{"compound": "PdPb2 intermetallic", "space_group": "No. 225", "method": "DFT (PBE)", "volume [Å³ per atom]": 26.5, "measured": "PdPb2 (I4/mcm): volume = 22.95 Å³/atom (diffraction)"}